Calculated properties

[DFT (LDA)] monoclinic ordered HfSi0.25Ge0.75 (No. 6): calculated band gap = 0.00 eV
[DFT (r2SCAN)] orthorhombic Nb5Hf (No. 65), P = 7.5 GPa: calculated band gap = 0.00 eV
[optB86b-vdW] trigonal TiLi2F6 (No. 162): calculated band gap = 4.53 eV
[r²SCAN+SOC] tetragonal AlWMoTi3 (No. 139): calculated band gap = 0.00 eV
[optB88-vdW] rhombohedral Ge2Si2C (No. 160), (0001) in-plane biaxial strain of +2.4%, no out-of-plane cell relaxation: calculated band gap = 0.00 eV
[hybrid DFT (HSE06)] monoclinic Nb2Sc2O7 (No. 12) (remark: doubtful): calculated band gap = 0.49 eV
[RS-DDH] monoclinic NbTaBaO6 (No. 8), uniaxially strained by +1.5% along [001]: calculated band gap = 6.08 eV
[r²SCAN+D3(BJ)] H2HgNCl (Pmma): calculated band gap = 2.98 eV
[optB86b-vdW] trigonal Sn6STe5 (No. 164): calculated band gap = 0.00 eV
[DD-RSH-CAM] trigonal ordered Cd0.2Zn0.8Te (No. 156), +2% equibiaxial strain in (0001): calculated band gap = 2.17 eV
[DD-RSH-CAM] InVO4 (Cmcm): calculated band gap = 6.17 eV
[hybrid DFT (HSE06)] rhombohedral Sn3Te4 (No. 166): calculated band gap = 0.00 eV
[hybrid DFT (HSE06)] tetragonal ordered Sn0.5Si0.25Ge0.25O2 (No. 119): calculated band gap = 3.61 eV
[DFT (r2SCAN)] MgCdPd3Si (R3m), +0.8% uniaxial strain along [1-100]: calculated band gap = 0.00 eV
[hybrid DFT (HSE06)] orthorhombic TaCu3S2Te2 (No. 35), uniaxially strained by +1.5% along [010]: calculated band gap = 1.92 eV
[hybrid DFT (HSE06)] monoclinic Y3SbAsSe (No. 5): calculated band gap = 0.00 eV
[DFT-PBEsol] monoclinic PbSnBa2O6 (No. 12), uniaxially strained by +1% along [100]: calculated band gap = 0.49 eV
[M06-SX] RbAsS2 (Cc): calculated band gap = 3.07 eV
[hybrid DFT (HSE06)] trigonal InKSe2 (No. 164): calculated band gap = 2.03 eV [experimental value: InKSe2 (C2/c): optical gap = 2.71 eV (at an unstated temperature, from a Tauc plot of absorption, on a film)]
[vdW-DF2] orthorhombic Au5Co (No. 65) (remark: not the ground state): calculated band gap = 0.00 eV
[DD-r²SCANH] tetragonal ordered AlP0.4As0.6 (No. 119), P = 1.5 GPa: calculated band gap = 2.35 eV
[r²SCAN0+SOC] rhombohedral ordered CdS0.5Se0.25Te0.25 (No. 160), ε = +1.5% along [1-100], all other strain components zero: calculated band gap = 1.35 eV
[hybrid DFT (HSE06)] trigonal TiNbTa4C3 (No. 156): calculated band gap = 0.00 eV
[hybrid DFT (HSE06)] orthorhombic PdPtZr2 (No. 38): calculated band gap = 0.00 eV
[DFT (LDA)] trigonal TaVCSe2 (No. 156), +0.75% equibiaxial strain in (11-20): calculated band gap = 0.00 eV
[hybrid DFT (HSE06)] B4N2PAs (R3m), -1.5% uniaxial strain along [0001], other dimensions held: calculated band gap = 0.76 eV
[PBEsol+D3(BJ)] tetragonal Rb4TeHI (No. 107): calculated band gap = 2.31 eV
[DFT-PBEsol] tetragonal AuCaAs (No. 109): calculated band gap = 0.00 eV
[hybrid DFT (HSE06)] trigonal Al2CuNiCo (No. 156), [0001]–[1-100] shear strain: +1.5%: calculated band gap = 0.00 eV
[hybrid DFT (HSE06)] tetragonal ordered ZrRhAs0.5P0.5 (No. 115): calculated band gap = 1.73 eV
[hybrid DFT (HSE06)] half-Heusler IrTiSb: calculated band gap = 1.73 eV [experimental value: optical gap = 2.4 eV (diffuse reflectance)]
[HSE06+D3(BJ)] TiTe3 (P21/m), at 2 GPa: calculated band gap = 0.00 eV